Crystal & Space group & Case & lab value & Method & Result \\
\hline
calcite LuBO3 & R-3c & - & volume 11.31 Å³/atom (diffraction) & DFT (PBEsol) & average volume per atom 11.2 Å³ per atom \\
NbTa$_{2}$N$_{3}$ & P$\bar{6}$m2, hexagonal & - & - & DFT (LDA) & ΔH$_{f}$ -1.62 eV per atom \\
alpha-Ti & P6$_{3}$/mmc, hexagonal & (0001) biaxial strain, ε$_{∥}$ = -2.4%, ε$_{⊥}$ = 0 & unstrained Ti (P63/mmc): resistivity 43 μΩ cm (295 K) & DFT (PBEsol) & bulk resistivity at room temperature 42.8 uOhm cm \\
hcp Lu & - & P = 2 GPa & Lu (P63/mmc) at ambient pressure: volume 29.50 Å³/atom (diffraction) & DFT (PBE) & average volume per atom 28.0 Å³ per atom \\
KO$_{3}$Cl phase II & R3m, rhombohedral & - & KO3Cl (monoclinic, P21/m): formation enthalpy -93.5 kcal/mol (298 K) & MACE-MPA-0+D3(BJ) (machine-learned potential) & ΔH$_{f}$ -1.02 eV per atom \\
NbZrN & P3m1, trigonal & - & - & DFT (r2SCAN) & Debye temperature (elastic) 514.9 K \\
AlCuAg$_{2}$ & P3m1, trigonal & - & - & rev-vdW-DF2 & average volume per atom 15.5 Å³ per atom \\
CaMg2Sb2 & P-3m1 & - & - & GLLB-SC & direction-averaged hole mass m$_{h}$ (harmonic mean) 0.265 mₑ \\
rock salt RbI & Fm$\bar{3}$m, cubic & - & band gap 6.1 eV (rocksalt) & PBE0@PBE & calculated bandgap 5.62 eV \\
OsAl & Pm-3m & - & a = 3 Å (CsCl type, 298 K), density 13.288 g/cm³ (X-ray) & DFT (PBEsol) & a-axis length 2.995 Å; crystal density 13.43 g/cc; mean distance to the closest neighbouring atom 2.594 Å; average nearest-neighbor distance around Os (CN = 8) 2.594 Å \\
marcasite-type RuP2 & Pnnm & - & - & DFT (PBEsol) & calculated direct gap E$_{g}$,dir 0.971 eV \\
BN & F$\bar{4}$3m, cubic & under biaxial strain of +1% in the (110) plane & BN (hexagonal layered, P63/mmc): smallest direct gap 6.36 eV (film, 300 K, photocurrent excitation spectroscopy) & HSE06@PBE & calculated direct gap E$_{g}$,dir 10.30 eV \\